MgCdZn$_2$S$_4$ (No. 111), (001) biaxial strain, ε = +2% by PBEsol+D3(BJ) -> average volume per atom 21.0 Å³ per atom
InAl2P3 (I-4m2) by DFT-r2SCAN -> average volume per atom 22.1 Å³ per atom
VTiGe (No. 189) by MACE-MPA-0 (machine-learned potential) -> average volume per atom 15.2 Å³ per atom
ordered Ta$_{0.5}$Nb$_{0.5}$Mo$_3$ (No. 123), (100) biaxial strain, ε = -1% by PET-MAD-S 1.6 (machine-learned potential) -> average volume per atom 16.0 Å³ per atom
Cs2WOCl5 (I4mm) by DFT-HSE06 -> average volume per atom 31.3 Å³ per atom
Cs2MoCl5 (P4/mmm) by vdW-DF2 (remark: not the ground state) -> average volume per atom 35.9 Å³ per atom
CuScSe$_2$ (No. 156) by OFR2 -> average volume per atom 23.5 Å³ per atom
Al2AsPSe6Te2 (P1) by DFT-PBEsol -> average volume per atom 27.1 Å³ per atom
CuCdGaSe$_3$ (No. 8) by r²SCAN+rVV10 -> average volume per atom 23.6 Å³ per atom
Cd$_3$In$_3$P$_3$Se$_2$S (No. 8), at 0.5 GPa by DFT-r2SCAN -> average volume per atom 26.4 Å³ per atom
Sr2RhAuN (P4/mmm) by DFT-PBEsol -> average volume per atom 21.2 Å³ per atom
lithium tetrathioantimonate (Li$_3$SbS$_4$) (No. 215) by PET-OMAD-S (machine-learned potential) -> average volume per atom 21.2 Å³ per atom
RaBaSe$_2$ (No. 166) by DFT-r2SCAN -> average volume per atom 38.4 Å³ per atom
SnWS$_2$Se$_2$ (No. 187) by SCAN+rVV10 -> average volume per atom 21.6 Å³ per atom
NbNiCuAl (F-43m) by mBEEF -> average volume per atom 13.3 Å³ per atom
TaRu$_3$Ge$_2$ (No. 123), under uniaxial strain of -0.8% in the [001] direction by PET-OMat-S (machine-learned potential) -> average volume per atom 14.6 Å³ per atom
TCNE (C$_6$N$_4$) (No. 14), at 1 GPa by r²SCAN+D3(BJ) -> average volume per atom 14.0 Å³ per atom
CaAg2 (Imma), -1.5% biaxial strain in the (010) plane by MACE-MPA-0 (machine-learned potential) -> average volume per atom 23.5 Å³ per atom; vs experiment: unstrained CaAg2 (Imma): volume 23.05 Å³/atom (diffraction)
Nb$_6$GaBi (No. 200) by MACE-MPA-0 (machine-learned potential) -> average volume per atom 18.5 Å³ per atom
CsRbNaAlH$_6$ (No. 216) by DFT-PBEsol -> average volume per atom 14.6 Å³ per atom
Ga6AsP3Sb2 (P1) by DFT-r2SCAN -> average volume per atom 23.2 Å³ per atom
AuSnSb (P3m1), at 3 GPa by DFT (LDA) -> average volume per atom 22.8 Å³ per atom
SrCaMo$_2$O$_8$ (No. 82) by DFT-PBEsol -> average volume per atom 13.6 Å³ per atom
Ca4ClF7 (Pm) by WC -> average volume per atom 15.0 Å³ per atom
AcCuOTe (P4/nmm) by DFT-r2SCAN -> average volume per atom 21.8 Å³ per atom
LiPtAl$_2$ (No. 225) by PET-OMAD-S (machine-learned potential) -> average volume per atom 13.8 Å³ per atom; vs experiment: volume 13.44 Å³/atom (diffraction)
Cu2SiSe3 (Imm2) by DFT-r2SCAN -> average volume per atom 20.7 Å³ per atom
ZrSnSSe$_3$ (No. 156) by HSE06+D3 -> average volume per atom 25.6 Å³ per atom
Zr2SnPtSe8 (P3m1), +2% biaxial strain in the (0001) plane by BEEF-vdW -> average volume per atom 28.0 Å³ per atom
BaTiNb$_2$O$_8$ (No. 164), under uniaxial strain of -3% in the [11$\bar{2}$0] direction by PET-OMat-S+D3(BJ) (machine-learned potential) -> average volume per atom 17.1 Å³ per atom
BaCuGaSi$_2$ (No. 119) by PET-OMat-S (machine-learned potential) -> average volume per atom 20.2 Å³ per atom
GaAl2PSb2 (P3m1) by PET-OMAD-S (machine-learned potential) -> average volume per atom 26.0 Å³ per atom